According to harmonic phonons in HSE06 (as a correction to r2SCAN's), α-PbO2-type germania (space group Pbcn, No. 60) (element: Ge) has a lowest optical phonon at Γ (negative if imaginary) by HSE06 of 200 cm⁻¹, a highest phonon at Γ without the LO shift by HSE06 of 834 cm⁻¹, a lowest phonon among the waves that double the cell (negative if imaginary) by HSE06 of 133 cm⁻¹, a most imaginary phonon (negative, or 0 if there is none) by HSE06 of 0 cm⁻¹, a top of the phonon spectrum by HSE06 of 836 cm⁻¹ and a mean phonon frequency by HSE06 of 461 cm⁻¹. Experiment gives GeO2 (rutile-type, P42/mnm) a highest zone-centre phonon of 873 cm⁻¹ (300 K, micro-Raman spectroscopy).

According to r2SCAN, orthorhombic magnesium thioaluminate (space group Imma, No. 74) has a shear modulus of 12 GPa and a Young's modulus of 32 GPa.